First-principles data

Task: estimate the PET-MAD-S 1.6 (machine-learned potential) result for Mg4TiAg in #123.
Answer: volume 20 Å³ per atom

Task: estimate the r2SCAN result for LiZn2GaS4 in #121 (at 10 GPa).
Answer: volume 17 Å³ per atom

Q: What does EAM (force field) give for cobalt aluminide in #191?
A: The volume is 16 Å³ per atom.

Q: What does r2SCAN give for half-Heusler ZrCoAs (-1.2% biaxial strain in the (001) plane)?
A: The volume is 16 Å³ per atom.

Q: What does PET-MAD-S 1.6 (machine-learned potential) give for AlIn3Si2S2 in #5?
A: The volume is 26 Å³ per atom.

Task: estimate the HSE06 result for B2 YAl.
Answer: volume 23 Å³ per atom

Task: estimate the r2SCAN result for Ba2RuZnO6 in #225 (+1% uniaxial strain along [111]) (remark: not the ground state).
Answer: volume 13 Å³ per atom

Task: estimate the SCAN+rVV10 result for AgNCO in #63 (remark: doubtful: it relaxed to a cell whose proportions differ from the given one's by over 8%).
Answer: volume 14 Å³ per atom

Task: estimate the PET-OMAD-S+D3(BJ) (machine-learned potential) result for AlBrI2 in Cm.
Answer: volume 34 Å³ per atom

Q: What does vdW-DF2 give for KNCO in #160?
A: The volume is 20 Å³ per atom.

Task: estimate the PET-MAD-S 1.6 (machine-learned potential) result for Ti5AgAl4 in #123.
Answer: volume 16 Å³ per atom

Task: estimate the WC result for tantalum disilicide in #129.
Answer: volume 15 Å³ per atom
Measurements on TaSi2 (P6422) find a volume of 14.47 Å³/atom (diffraction).

Q: What does rVV10 give for GeBi2Te4 in #166?
A: The volume is 34 Å³ per atom.
As measured, it has a volume of 29.61 Å³/atom (diffraction).

Task: estimate the PET-MAD-S 1.6+D3(BJ) (machine-learned potential) result for Bi4As2Se3 in #164.
Answer: volume 28 Å³ per atom

Q: What does r2SCAN give for Ga3AlN3Sb in #38?
A: The volume is 15 Å³ per atom.

Task: estimate the r2SCAN result for Li2ZrSe3 in #12.
Answer: volume 21 Å³ per atom

Q: What does AM05 give for rock salt quicklime in #225?
A: The volume is 14 Å³ per atom.
As measured, it has a volume of 13.91 Å³/atom (diffraction).

Task: estimate the HSE03 result for Gd2B in #166.
Answer: volume 26 Å³ per atom

Task: estimate the vdW-DF2 result for RbFeF6 in #166.
Answer: volume 16 Å³ per atom

Q: What does HSE06+D3(BJ) give for PtNO2F6 in #65 (at 1.5 GPa)?
A: The volume is 13 Å³ per atom.

Q: What does r2SCAN give for Ag2LaPtGa in #107?
A: The volume is 21 Å³ per atom.

Q: What does r2SCAN+SOC give for AlNb4 in #12?
A: The volume is 18 Å³ per atom.

Q: What does LDA give for Al5N2P2As in R3m?
A: The volume is 16 Å³ per atom.

Task: estimate the r2SCAN result for Rb2NaNbO4 in #121.
Answer: volume 21 Å³ per atom